Simulation summary

Calculations on Ta2MoVC4 [R-3m, #166] with PET-OMAD-S (machine-learned potential) yield a compression modulus of 307 GPa.
Calculations on Cs2PbZnBr6 [P4/mmm] with PET-OMat-S (machine-learned potential) yield a compression modulus of 19 GPa.
With PBEsol, we obtain for PbZn2N2 [P-3m1, #164] a compression modulus of 122 GPa.
Calculations on Al4PAs2Sb [Cm, #8] with PET-MAD-S 1.6+D3(BJ) (machine-learned potential) yield a compression modulus of 67 GPa.
Calculations on In2ScAlN4 [Cm, #8] with PET-OMat-S (machine-learned potential) yield a compression modulus of 137 GPa.
With MACE-MPA-0 (machine-learned potential), we obtain for Ir2Sb [Fm-3m] a compression modulus of 181 GPa.
Calculations on AgSrAs [P42/mmc] with PBEsol yield a compression modulus of 40 GPa.
With r2SCAN, we obtain for Hg6SSe5 [P3m1, #156] a compression modulus of 51 GPa.
With PBEsol, we obtain for Sn2GeSiO8 [I-4] a compression modulus of 199 GPa.
Experimentally, AlF3 (R-3c) has a bulk modulus of 53.06 GPa (powder, 295 K, diamond-anvil X-ray diffraction). With PET-MAD-S 1.6 (machine-learned potential), we obtain for cubic aluminium trifluoride a compression modulus of 129 GPa.
Calculations on Ba2AsVO6 [P4/mmm] with PET-OMat-S (machine-learned potential) yield a compression modulus of 129 GPa.
Calculations on Ti6NiZn [Pm-3, #200] with PET-OMat-S (machine-learned potential) yield a compression modulus of 112 GPa.